{"compound": "Y2GeTe4", "space_group": "C2/m, #12", "method": "r²SCAN+rVV10", "isochoric specific heat at 298 K [J/(g K)]": 0.224}
{"compound": "ZnCoPdO4", "space_group": "Imma, #74", "system": "600 K", "method": "r²SCAN+U", "frequency below which heat is carried in 100 nm grains (50%) [cm-1]": 83, "frequency below which heat is carried in 100 nm grains (90%) [cm-1]": 233}
{"compound": "BaNiN3", "space_group": "C2/m, #12", "method": "r²SCAN + spin-orbit coupling", "remark": "The undoped crystal's own electrons and holes change the coefficient by 10 μV/K or more up to 10¹⁹ per cm³ at 600 K and up to 10²⁰ at 900 K, and the second set's often at heavier doping and lower temperature too. Those values, of which some even have their sign reversed, hang on the gap, and on giving electrons and holes the same relaxation time. r2SCAN usually makes a gap too narrow. HSE06 gives these bands a gap of 1.66 eV; The holes are so heavy that they may hop rather than move in bands, which the calculation assumes", "undoped conductivity over relaxation time (third, 300 K) [×10¹⁸ per Ω m s]": 2.2e-05, "undoped conductivity over relaxation time (third, 600 K) [×10¹⁸ per Ω m s]": 0.011, "undoped conductivity over relaxation time (third, 900 K) [×10¹⁸ per Ω m s]": 0.092}
{"compound": "InAl3(BO3)4", "space_group": "R32, #155", "system": "600 K", "method": "r²SCAN", "lattice thermal conductivity [W/(m K)]": 5.4, "isotopically pure lattice thermal conductivity [W/(m K)]": 5.4, "lattice thermal conductivity in 100 nm grains [W/(m K)]": 4.5, "lattice thermal diffusivity [mm²/s]": 1.4, "isochoric heat capacity [MJ/(m³ K)]": 3.89, "heat capacity weighted anharmonic linewidth percent of frequency": 2.5}
{"compound": "Dy2W3O12", "space_group": "C2/c, #15", "system": "600 K", "method": "r²SCAN", "cubic forces at classical thermal displacements percent of harmonic": 19, "four phonon percent of heat carrying phonons scattering": 12, "tunnelling percent of conductivity": 45}
{"compound": "ZnBeTe2", "space_group": "P-4m2", "system": "electrons", "method": "HSE06 + spin-orbit coupling", "Seebeck coefficient at 900 K (doping 1e+18 per cm³) [μV/K]": -595, "Seebeck coefficient at 900 K (doping 1e+19 per cm³) [μV/K]": -402, "Seebeck coefficient at 900 K (doping 1e+20 per cm³) [μV/K]": -244, "Seebeck coefficient at 900 K (doping 1e+21 per cm³) [μV/K]": -128}
{"compound": "Sm2OS2", "space_group": "P2_1/c, #14", "system": "600 K", "method": "r²SCAN", "lattice thermal conductivity [W/(m K)]": 1.9, "isotopically pure lattice thermal conductivity [W/(m K)]": 1.9, "lattice thermal conductivity in 100 nm grains [W/(m K)]": 1.5, "lattice thermal diffusivity [mm²/s]": 0.96, "isochoric heat capacity [MJ/(m³ K)]": 1.95, "heat capacity weighted anharmonic linewidth percent of frequency": 3.4}
{"compound": "SrB2C2", "space_group": "I4/mcm, #140", "system": "mobile electrons", "method": "HSE06 + spin-orbit coupling", "highest power factor over relaxation time (with a coefficient of at least 100 microvolt per K, 600 K) [×10¹⁰ W/(m K² s)]": 21}
{"compound": "K2CdCr2O8·2H2O", "space_group": "P-1, #2", "method": "r²SCAN", "energy above hull [meV/atom]": 0.0, "cohesive energy [eV/atom]": 4.18, "density [g/cm³]": 3.09}
{"compound": "Na3Y2ScSe6", "space_group": "C2/m, #12", "system": "600 K", "method": "r²SCAN+rVV10", "median speed (heat carriers along the worst direction) [km/s]": 1.1, "median lifetime (heat carriers along the worst direction) [ps]": 4.5}
{"compound": "BaLa2(Te3O8)(TeO3)2", "space_group": "C2/c, #15", "method": "r²SCAN", "isochoric specific heat at 298 K [J/(g K)]": 0.345}
{"compound": "LiCaMgSiN3", "space_group": "C2/m, #12", "method": "r²SCAN", "highest polar longitudinal frequency [cm-1]": 983}
{"compound": "Cu2(PO4)F", "space_group": "C2/c, #15", "method": "r²SCAN", "remark": "without LO-TO splitting", "highest zone-center phonon frequency [cm⁻¹]": 1133}
{"compound": "Ba2MgF6", "space_group": "I4/mmm, #139", "method": "r²SCAN", "remark": "has imaginary modes", "most imaginary phonon frequency [cm-1]": -51, "highest phonon frequency [cm-1]": 593, "highest longitudinal phonon frequency at gamma [cm-1]": 593}
{"compound": "VO2", "space_group": "C2/m", "system": "at 300 K", "method": "r²SCAN+U", "lattice thermal conductivity (a) [W/(m K)]": 14, "lattice thermal conductivity (b) [W/(m K)]": 22, "lattice thermal conductivity (c) [W/(m K)]": 23, "lab value": "VO2 (P21/c): thermal conductivity = 3.5 W/(m K) (polycrystal, 99% dense, 295 K, laser flash)"}
{"compound": "Ba2SrAl2As4", "space_group": "C2/m, #12", "system": "300 K", "method": "r²SCAN+rVV10", "cubic forces at classical thermal displacements percent of harmonic": 19, "four phonon percent of heat carrying phonons scattering": 6, "tunnelling percent of conductivity": 3}
{"compound": "Ba2SeS", "space_group": "R-3m", "system": "at 300 K", "method": "r²SCAN+rVV10", "lattice thermal conductivity within one 100 nm grain (a) [W/(m K)]": 3.5, "lattice thermal conductivity within one 100 nm grain (b) [W/(m K)]": 3.5, "lattice thermal conductivity within one 100 nm grain (c) [W/(m K)]": 3.4}
{"compound": "Zn2MoO4(TeO3)", "space_group": "P2_1, #4", "system": "positive charge carriers (holes)", "method": "r²SCAN + spin-orbit coupling", "remark": "The holes are so heavy that they may hop rather than move in bands, which the calculation assumes", "Seebeck coefficient at 300 K (doping 1e+18 per cm³) [μV/K]": 761, "Seebeck coefficient at 300 K (doping 1e+19 per cm³) [μV/K]": 563, "Seebeck coefficient at 300 K (doping 1e+20 per cm³) [μV/K]": 366, "Seebeck coefficient at 300 K (doping 1e+21 per cm³) [μV/K]": 180}
{"compound": "rock-salt PbSe", "space_group": "Fm-3m, #225", "method": "r²SCAN+rVV10 and r²SCAN", "electron Frohlich coupling": 0.540, "electron polaron binding [meV]": 10, "electron polaron mass [m_e]": 0.16, "hole Frohlich coupling": 0.510, "hole polaron binding [meV]": 9.4, "hole polaron mass [m_e]": 0.14}
{"compound": "TiGeSe4", "space_group": "Cmc2_1, #36", "method": "r²SCAN+rVV10 and r²SCAN", "strongest infrared line [cm-1]": 234, "strongest infrared line's intensity [km/mol]": 546, "total infrared intensity [km/mol]": 1064, "highest polar longitudinal frequency [cm-1]": 335}
{"compound": "Nd4S3Br6", "space_group": "C2/c", "method": "r²SCAN and r²SCAN+rVV10", "highest polar longitudinal frequency [cm-1]": 333}
{"compound": "CaLa2Te4", "space_group": "P2/m, #10", "method": "r²SCAN+rVV10", "remark": "without LO-TO splitting", "highest zone-center phonon frequency [cm⁻¹]": 183}
{"compound": "HgGa4As4Se", "space_group": "R3m, #160", "system": "mobile electrons", "method": "r²SCAN + spin-orbit coupling", "remark": "The undoped crystal's own electrons and holes change the coefficient by 10 μV/K or more up to 10¹⁸ per cm³ at 900 K, and the second set's often at heavier doping and lower temperature too. Those values hang on the gap, and on giving electrons and holes the same relaxation time. r2SCAN usually makes a gap too narrow. HSE06 gives these bands a gap of 0.90 eV", "highest power factor over relaxation time (with a coefficient of at least 100 microvolt per K, 600 K) [×10¹⁰ W/(m K² s)]": 2.2}
{"compound": "defect chalcopyrite HgGa2S4", "space_group": "I-4, #82", "system": "mobile electrons", "method": "r²SCAN + spin-orbit coupling", "highest power factor over relaxation time (300 K) [×10¹⁰ W/(m K² s)]": 1.9, "highest power factor over relaxation time (600 K) [×10¹⁰ W/(m K² s)]": 5.2, "highest power factor over relaxation time (900 K) [×10¹⁰ W/(m K² s)]": 13}